Calculated properties

1. MoAl2 in P4/mmm, -0.75% biaxial strain in the (001) plane: PET-OMat-S (machine-learned potential) lowest optical phonon at the zone centre (negative if imaginary) 155.7 cm⁻¹
2. cubic perovskite lead metastannate: LAK bulk modulus 170 GPa
3. Al4PAs2Sb in Pmm2: GGA-PBEsol bulk modulus 70 GPa
4. yttrium scandium aluminum nitride (YScAlN₃) in P3m1: PET-MAD-S 1.6+D3(BJ) (machine-learned potential) (remark: without LO-TO splitting) highest zone-center phonon 714 cm-1
5. cubic perovskite calcium metastannate: GGA-PBEsol shear modulus (Hill average) 83.90 GPa, Young's modulus (Hill average) 209.4 GPa, elastic constant C11 281.5 GPa, elastic constant C12 67.21 GPa, elastic constant C44 71.18 GPa [experiment: CaSnO3 (Pnma): shear modulus 89.3 GPa (powder, ultrasonic interferometry)]
6. Sr3HfTiO7 in I4mm: GGA-PBE theoretical smallest direct gap 2.148 eV
7. BiSbSe2Te in R3m: MACE-MPA-0+D3(BJ) (machine-learned potential) bulk modulus 37 GPa [experiment: BiSbSe2Te (alloy, R-3m): bulk modulus 46.5 GPa (high-pressure X-ray diffraction)]
8. SnGeSiS₆ in Cc, at 1 GPa: LDA volume 22 Å³/atom
9. ScInSb₂Se₆, 2D sheet: MS2 (remark: doubtful) electron affinity 4.5 eV
10. cadmium manganese titanium oxide (CdMnTi₂O₆) in R-3, R-3 order with 100% unlike pairs: RPBE formation energy -2.3 eV/atom
11. zirconium titanium platinum silicide (ZrTi₆PtSi₈) in Pm, +0.75% uniaxial strain along [001]: GGA-PBEsol density of states within about 0.4 eV of the Fermi level 0.516 states/eV per atom, energy relative to the unstrained cell 0.241 meV/atom, uniaxial stress, positive in tension 0.769 GPa
12. B2 MgAg in Pm-3m: GGA-PBEsol volume 18 Å³/atom [experiment: volume 16.85 Å³/atom (diffraction)]